With r2SCAN, we obtain for dhcp Au a V/N of 17.6 Å3/atom. As measured, Au (Fm-3m) has a volume of 16.88 Å³/atom (293 K, diffraction). Calculations on ordered AlAs0.25P0.75 (P-43m) with PBEsol yield a V/N of 21.0 Å3/atom. With PBEsol, we obtain for Mo6CoNiB6 (molybdenum cobalt nickel boride) (C2/m) a V/N of 10.1 Å3/atom. Calculations on ordered Sn0.25Si0.75O2 (P2/m) with SevenNet-0 (machine-learned potential) yield a V/N of 9.1 Å3/atom. With PBEsol, we obtain for A-type Lu2O3 (P-3m1) a V/N of 12.5 Å3/atom. Experimentally, Lu2O3 (I213) has a volume of 13.94 Å³/atom (diffraction). With PBEsol, we obtain for Li2MnO2 (lithium manganese oxide) (P-3m1) a V/N of 9.1 Å3/atom. In experiments on it, the volume is 9.38 Å³/atom (diffraction). With rev-vdW-DF2, we obtain for HfSnS4 (hafnium tin sulfide) (C2/m) a V/N of 22.8 Å3/atom. Calculations on Pb2HfTiO6 (lead hafnium titanium oxide) (P4/mmm) with PBEsol yield a V/N of 13.0 Å3/atom. Calculations on tausonite (SrTiO3) with PBE yield a V/N of 12.2 Å3/atom. As measured, it has a volume of 11.91 Å³/atom (diffraction). Calculations on LaYO2H2 (P4/nmm) with MACE-MPA-0 (machine-learned potential) yield a V/N of 14.0 Å3/atom. With SevenNet-0 (machine-learned potential), we obtain for ordered ZnS0.6Te0.4 (C2) a V/N of 23.7 Å3/atom. Calculations on the Na-Au-Pb compound NaAuPb (Fmmm) with PBEsol yield a V/N of 24.0 Å3/atom. With optB88-vdW, we obtain for eta-AuSn4 (Ccce) a V/N of 27.9 Å3/atom. Experimentally, AuSn4 (Aea2) has a volume of 24.84 Å³/atom (diffraction). With PBE+D3(BJ), we obtain for FeNbSe4 (iron niobium selenide) (Cm) a V/N of 19.6 Å3/atom. With PBEsol, we obtain for GaAl3As4 (Amm2) a V/N of 22.9 Å3/atom. Calculations on rock salt KI with PBEsol yield a V/N of 43.1 Å3/atom. Experiment gives KI (Fm-3m) a volume of 43.78 Å³/atom (diffraction). Calculations on ordered Al0.75In0.25N (C2/m) with PBE yield a V/N of 9.7 Å3/atom. With PBEsol, we obtain for Ba2ZrSnO6 (barium zirconium tin oxide) (P4/mmm) a V/N of 14.3 Å3/atom. With rev-vdW-DF2, we obtain for TaV2B6 (tantalum vanadium boride) (R-3m) a V/N of 8.3 Å3/atom. Calculations on tetradymite-type Sb2SeTe2 (R-3m) with r²SCAN+D4 yield a V/N of 31.1 Å3/atom. Experiment gives it a volume of 30.32 Å³/atom (302 K, diffraction). Calculations on Sb2STe2 (R3m) with PET-OMAD-S+D3(BJ) (machine-learned potential) yield a V/N of 27.0 Å3/atom. With PBEsol, we obtain for the Co-Au compound CoAu3 (Pm-3m) (remark: not the ground state) a V/N of 15.6 Å3/atom. With PET-OMat-S (machine-learned potential), we obtain for FeTaO4 (iron tantalum oxide) (Cmcm) a V/N of 13.5 Å3/atom. With MACE-MPA-0 (machine-learned potential), we obtain for In4GaP3As2 (R3m) a V/N of 26.8 Å3/atom. Calculations on In4B4N4As3P (P3m1) with PBEsol yield a V/N of 14.5 Å3/atom. Calculations on the Fe-Ir-Al compound FeIrAl2 (Fm-3m) with PBEsol yield a V/N of 12.5 Å3/atom. With PBEsol, we obtain for tetragonal perovskite SrHfO3 a V/N of 13.4 Å3/atom. Calculations on ordered HgTe0.25S0.75 (P-43m) with PBEsol yield a V/N of 27.7 Å3/atom. With SCAN, we obtain for MgSiN2 (P3m1) a V/N of 10.8 Å3/atom. Calculations on alpha′-FeCo with optB88-vdW yield a V/N of 11.5 Å3/atom. Measurements on FeCo (Pm-3m) find a volume of 11.66 Å³/atom (diffraction). With PBEsol, we obtain for ZnSiN2 (R-3m) a V/N of 8.6 Å3/atom. With PBEsol, we obtain for ordered Si0.25Ge0.75 (Imm2) a V/N of 22.1 Å3/atom.